Benchmark for stannite-type CuMn2InSe4 (I-42m)

Lattice constant a. Calculations give 5.814 Å with r2SCAN meta-GGA and 5.865 Å with HSE06 hybrid DFT. Measurements give 5.811 Å (powder X-ray diffraction).

Lattice constant c. Calculations give 11.68 Å with r2SCAN meta-GGA and 11.78 Å with HSE06 hybrid DFT. Measurements give 11.574 Å (powder X-ray diffraction).